DFT results

WS2 (R-3m)
functional: BEEF-vdW
mean atomic volume: 19.4 Å^3/atom
experimental value: WS2 (R3m): volume = 17.74 Å³/atom (diffraction)

W4S3Se5 (P3m1), -2.4% biaxial strain in the (0001) plane
functional: GFN1-xTB (tight binding)
remark: doubtful: it relaxed to a cell whose proportions differ from the given one's by over 8%
mean atomic volume: 17.3 Å^3/atom